Simulation summary

Calculations on KRbNa2S2 (space group P4mm) with hybrid DFT (HSE06) yield an atomic volume of 27.1 Å³/atom.

Calculations on cubic perovskite caesium cadmium chloride with SevenNet-0+D3(BJ) (machine-learned potential) yield an atomic volume of 29.4 Å³/atom. In the lab, CsCdCl3 (Pm-3m) shows a volume of 28.12 Å³/atom (diffraction).

With rMS-RPBEl, we obtain for K2NiF4-type Ca2SiO4 (space group I4/mmm) an atomic volume of 11.0 Å³/atom. In the lab, Ca2SiO4 (P21/c) shows a volume of 12.32 Å³/atom (diffraction).

Calculations on NbSiAs (space group P4/nmm, no. 129) with hybrid DFT (HSE06) yield an atomic volume of 15.9 Å³/atom. Experiment gives it a volume of 16.04 Å³/atom (diffraction).

With DFT (r2SCAN), we obtain for PdTe2 (space group P-3m1) (+1% uniaxial strain along [11-20]) an atomic volume of 25.2 Å³/atom. Measurements on unstrained PdTe2 (P-3m1) find a volume of 23.90 Å³/atom (113 K, diffraction).

Calculations on bismuth sulfide iodide (space group P3m1, no. 156) with PET-OMat-S+D3(BJ) (machine-learned potential) yield an atomic volume of 31.8 Å³/atom. In the lab, BiSI (Pnma) shows a volume of 29.62 Å³/atom (diffraction).

Calculations on Ru<sub>2</sub>AlSi (space group Fm-3m, no. 225) with DFT-PBEsol yield an atomic volume of 12.6 Å³/atom.

With hybrid DFT (HSE06), we obtain for NaBrF<sub>2</sub> (space group P6<sub>3</sub>/mmc, no. 194) an atomic volume of 18.6 Å³/atom.